Within DFT-r2SCAN, Be4GeS6 (110) [I-42d] is found to have a surface energy γ of 0.7 J/m2.

GaMg6AgSe8 [Cm] was studied in DFT-HSE06, where its theoretical energy band gap equals 1.9 eV.

Within DFT-r2SCAN, double perovskite OsBa2NaO6 is found to have a maximum local moment m_max of 0.45 μB, a J_s of 0.08 T and a lowest energy among non-FM spin configurations, referenced to FM of 11 meV per magnetic atom. Experiment gives it a saturation moment per atom of 0.02 μB (magnetization).

WNb20K4O55 [P4/m] was studied in DFT-r2SCAN, where its volume equals 17 Å^3/atom.

Within DFT-r2SCAN, Mo5Bi14O36 [C2] is found to have a net magnetization of 0.0 μ_B/atom.

Within DFT-r2SCAN, OsCo2Ge4Te2 [P2_1/c] is found to have a bulk modulus B of 111 GPa.

ZrMg3Ca6Li2S12 [Cm] was studied in a fit to the RPA's screening (on r2SCAN's bands), where its inverse range of the dielectric screening equals 1.28 Å⁻¹.

Within DFT-r2SCAN, BeB2 [Cmcm] is found to have a bulk modulus B of 176 GPa. In the lab, BeB2 (phase not stated) shows a bulk modulus of 163 GPa (ceramic, contains small amount of Be2B, density 2.25 g/cm3).

Within r2SCAN+U, WSi2O6 [C2/c] is found to have a volume of 13 Å^3/atom.

Within DFT-r2SCAN, TiMgO2 [P-6m2] is found to have a density of 4.56 g/cm^3, a signed distance to the hull of all other phases (positive above) of 177 meV atom⁻¹ and an E_coh of 5.73 eV atom⁻¹.

Within rev-vdW-DF2, InSe [C2/m] is found to have a density of 5.33 g/cm^3 and a signed distance to the hull of all other phases (positive above) of 34 meV atom⁻¹. When InSe (phase not stated) is measured, the density is 5.55 g/cm³.

Within DFT-r2SCAN, Nb8Ba5KCsO26 [Imm2] is found to have a net magnetization of 0.0 μ_B/atom.

Within DFT-r2SCAN, AlPtNi4Co4 [Cmmm] is found to have a volume of 11 Å^3/atom.

ordered LiMg0.75Zn2.25InS5 (10-1) [P1] was studied in r2SCAN+rVV10 (remark: may be polar), where its surface energy γ equals 0.8 J/m2.

Be_Al in AlZnON [Pmn2_1] was studied in r2SCAN, against HSE06's band edges, where its acceptor level above the VBM equals 1.68 eV and its depth of the defect's deepest level from the nearer band edge equals 1.68 eV.

The (2-1-12) surface of LuAg3Sc2S6 [P31m] was studied in DFT-r2SCAN, where its surface energy γ equals 0.5 J/m2.

SrB4O7 [C2] was studied in DFT-r2SCAN, where its volume equals 8 Å^3/atom. When SrB4O7 (Pmn21) is measured, the volume is 8.42 Å³/atom (diffraction).

Within DFT-r2SCAN, Sc8C3N [R-3m] is found to have a density of 3.30 g/cm^3, a signed distance to the hull of all other phases (positive above) of -1 meV atom⁻¹, an E_coh of 5.79 eV atom⁻¹ and a DOS at the Fermi level of 0.41 per eV per atom.

Within DFT-r2SCAN, neutral Vac_O in NbCsTeO6 [P312] (O-rich limit) is found to have a defect formation enthalpy ΔH_f of 2.1 eV.

Al4CuTi7 [Pm] was studied in DFT-r2SCAN, where its volume equals 16 Å^3/atom.

RuHfTe [F-43m] was studied in the study of doping limits (r2SCAN+rVV10, against HSE06's band edges), where its p-type doping limit above the VBM equals -0.08 eV and its CBM energy minus n-type Fermi-level pinning energy equals -0.36 eV.

Within DFT-HSE06, AlAg11GdAs3Se16 [Pm] is found to have a theoretical energy band gap of 0.8 eV.

Within DFT-r2SCAN, InSc6Se2S7 [C2/m] is found to have a volume of 24 Å^3/atom.

Within a fit to the RPA's screening (on r2SCAN's bands), HgAg4Ge2S7 [Cc] is found to have an inverse range of the dielectric screening of 1.25 Å⁻¹.

Ga15MnAs15Se (41-50) [R3m] was studied in DFT-r2SCAN (remark: may be polar), where its surface energy γ equals 0.9 J/m2.

AlPt4Mn3 [P4/mmm] was studied in DFT-r2SCAN, where its maximum local moment m_max equals 4.06 μB, its J_s equals 0.44 T, its absolute DOS spin polarization at E_F equals 10 % and its lowest energy among non-FM spin configurations, referenced to FM equals -95 meV per magnetic atom.

Within DFT-PBEsol, Cu4Os2Ba2P5 [I4/mmm] is found to have a density of 7.65 g/cm^3, a signed distance to the hull of all other phases (positive above) of 51 meV atom⁻¹ and a DOS at the Fermi level of 0.50 per eV per atom.

Within HSE06+D3, CsAg [Cmcm] is found to have a density of 4.82 g/cm^3 and a signed distance to the hull of all other phases (positive above) of 157 meV atom⁻¹.

Within r2SCAN+U, Ti12ScCuO26 [C2/m] is found to have a volume of 12 Å^3/atom.

Sr3SiO5 [I4/mcm] was studied in HISS, where its HISS-predicted energy gap equals 6.49 eV and its theoretical E_g^dir − E_g (HISS) equals 0.03 eV.

AlAgGeS4 (100) [I-4] (slab: large) was studied in the study of adsorption in HSE06 (starting from r2SCAN's structures), where its energy of adsorption of CO from the Heyd–Scuseria–Ernzerhof (HSE06) functional equals -0.30 eV.

Within r2SCAN+rVV10, Pb3Ir2Te3 [R-3] is found to have a formation energy of -0.3 eV atom⁻¹.